Task: estimate the GGA-PBEsol result for the (100) surface of tetragonal CaRuIrSi2 (No. 119) (film 4.1 angstroms in thickness).
Answer: surface energy 2.1 J/m²

Task: estimate the GGA-PBEsol result for the (110) surface of monoclinic Cu2HfS3 (No. 12) (film 7.2 angstroms in thickness).
Answer: ionization potential 5.4 eV

Task: estimate the rev-vdW-DF2 result for triclinic Cu3AgN4C4O4 (No. 2) (remark: doubtful: the cell and its end members may not have kept one structure).
Answer: energy of mixing from AgNCO and CuNCO in the Cmcm structure -3.737 meV/atom

Task: estimate the HSE result for the neutral point defect v_Cd (site 2 of 2) in tetragonal Cd2SnGeAs4 (No. 82) (cell size N_atoms = 32).
Answer: theoretical widest gap near the Fermi level 0.538 eV and theoretical gap between filled and empty levels 0.000 eV

Q: What does revPBE0 give for the point defect Hg_Zn (site 2 of 2) in β-zinc diphosphide (No. 14) (site fraction 1/16) (remark: doubtful: the cell isn't fully relaxed)?
A: The theoretical widest gap near the Fermi level is 2.136 eV and the theoretical gap between filled and empty levels is 2.136 eV.
Experiment gives undoped ZnP2 (beta, monoclinic, P21/c) a band gap of 1.6 eV (exciton optical spectroscopy).

Task: estimate the DFT-LDA result for the point defect Cd_Hf in tetragonal HfNi2Si2 (No. 139) (site fraction 1/5) (remark: doubtful: it includes the strain energy of another functional's geometry).
Answer: substitution energy 3.7 eV

Q: What does vdW-DF3-opt2 give for the (100) surface of Cu2O (Cmcm) (7.4 Å film)?
A: The theoretical band gap is 1.0 eV.
As measured, bulk Cu2O (phase not stated) has a band gap of 2.1 eV (298 K, from conductivity slope or optical absorption edge, not stated which).

Q: What does GGA-PBEsol give for the (11-20) surface of rhombohedral La6RhCo (No. 148) (film 10.1 angstroms in thickness)?
A: The density of states within about 0.2 eV of the Fermi level is 1.290 states/eV per atom.

Task: estimate the HSE result for the point defect S_O (4-fold site) in trigonal BaCa2MgSi2O8 (No. 147) (4.17% S-doped).
Answer: theoretical widest gap near the Fermi level 6.106 eV and theoretical gap between filled and empty levels 6.106 eV

Task: estimate the HISS result for the (110) surface of tetragonal CdSn3Te4 (No. 123) (film 9.3 angstroms in thickness) (remark: doubtful).
Answer: theoretical band gap 0.7 eV
When CdSn3Te4 (rock salt, Fm-3m) is measured, the optical gap is 0.8 eV (film, direct, optical transmittance).

Task: estimate the r²SCAN result for the (110) surface of tetragonal Fe3Co2Pd (No. 123) (film 5.8 angstroms in thickness).
Answer: surface energy 2.3 J/m²

Task: estimate the SevenNet-l3i5 (machine-learned potential) result for the point defect Ge_In (site 1 of 2) in monoclinic In2Ga3Al3P8 (No. 6) (site fraction 1/4).
Answer: substitution energy 0.4 eV

Task: estimate the LAK result for HfZr2SeSTe4 (Cm).
Answer: density of states within about 0.4 eV of the Fermi level 0.190 states/eV per atom

Q: What does r²SCAN give for triclinic ZnTiO3 (zinc metatitanate) (No. 2)?
A: The volume is 14 Å³ per atom.

Q: What does r2SCAN+SOC give for the (110) surface of ScZrAl (I4mm) (11.1 Å film)?
A: The density of states within about 0.2 eV of the Fermi level is 0.959 states/eV per atom.

Task: estimate the HSEsol result for orthorhombic Cr2Se2ClI (No. 25).
Answer: hole mass (harmonic mean over directions) 0.388 m_e and largest spin moment on one atom 3.142 μB

Task: estimate the SOGGA result for the (001) surface of monoclinic Zr2In (No. 12) (film 13.8 angstroms in thickness).
Answer: work function 3.7 eV

Task: estimate the optPBE-vdW result for the (110) surface of orthorhombic Mg2FeGa3 (No. 63) (film 9.0 angstroms in thickness).
Answer: density of states within about 0.2 eV of the Fermi level 0.465 states/eV per atom, spin polarisation near the Fermi level -22.45 % and largest spin moment on one atom 1.968 μB

Q: What does r²SCAN give for a (10-10) thin film of Rh2In2Sn (≈8-Å-thick layer, indices in the ordered crystal's lattice basis)?
A: The density of states within about 0.2 eV of the Fermi level is 0.508 states/eV per atom.

Task: estimate the GGA-PBEsol result for the point defect Y_Sr (site 1 of 2) in tetragonal Sr3Zr2RuO9 (No. 123) (site fraction 1/6).
Answer: density of states within about 0.4 eV of the Fermi level 0.181 states/eV per atom, spin polarisation near the Fermi level -26.76 % and largest spin moment on one atom 0.939 μB

Q: What does r²SCAN give for the (0001) surface of Ti6Al2O (P-3m1) (9.3 Å film)?
A: The mean distance to the nearest neighbour is 2.250 Å, the distance between the film's outermost nuclei is 7.201 Å and the shortest distance between two atoms is 2.072 Å.

Q: What does GGA-PBEsol give for the (001) surface of NiTa2O6 (P42/mnm) (18.0 Å film)?
A: The ionization potential is 6.2 eV.

Task: estimate the HSE result for the (010) surface of orthorhombic ScZr2Bi (No. 63) (film 10.4 angstroms in thickness).
Answer: work function 2.8 eV

Task: estimate the TPSS result for trigonal ZrNbCN (No. 156).
Answer: density of states within about 0.4 eV of the Fermi level 0.234 states/eV per atom

Q: What does WC give for the (10-10) surface of hexagonal CaCu2Si (No. 194) (film 7.0 angstroms in thickness) (remark: doubtful)?
A: The density of states within about 0.2 eV of the Fermi level is 0.250 states/eV per atom.

Q: What does r²SCAN give for the neutral point defect Mo_Te (site 1 of 3) in hexagonal Mo2STe3 (No. 187) (cell size N_atoms = 48) (remark: doubtful: the moment doesn't fit the electron count, so bands are partly filled on this k-mesh)?
A: The net spin moment of the cell is 1.25 μB and the largest spin moment on one atom is 1.085 μB.

Task: estimate the GGA-PBEsol result for Fe5Co2Pt2Ni (P4mm).
Answer: formation energy -0.1 eV per atom

Task: estimate the GFN1-xTB (tight binding) result for orthorhombic Sn3SiGe (No. 74).
Answer: highest zone-centre vibration of the computed cell 343.0 cm⁻¹ and energy of mixing from Sn3Si2 and Sn3Ge2 in the Imma structure -47.13 meV/atom

Task: estimate the rev-vdW-DF2 result for the point defect Fe_Ti in trigonal TiPtS4 (No. 164) (site fraction 1/4).
Answer: density of states within about 0.4 eV of the Fermi level 0.303 states/eV per atom, spin polarisation near the Fermi level -41.76 %, net spin moment of the cell 1.561 μB and largest spin moment on one atom 1.402 μB

Task: estimate the r²SCAN result for the (10-10) surface of hexagonal TaIrCo (No. 194) (film 11.0 angstroms in thickness).
Answer: mean distance to the nearest neighbour 2.431 Å, distance between the film's outermost nuclei 9.452 Å and shortest distance between two atoms 2.253 Å

Q: What does r²SCAN give for the point defect Cd_Mg in tetragonal MgRh2Al (No. 123) (site fraction 1/8)?
A: The lattice constant a is 3.015 Å, the lattice constant c is 6.170 Å, the mean distance from the doped site to its 14 nearest neighbours is 2.858 Å and the change in volume per atom is 0.843 %.

Task: estimate the HSE result for the (11-20) surface of rhombohedral RbErO2 (No. 166) (film 3.4 angstroms in thickness).
Answer: net magnetic moment 0.8 μB per atom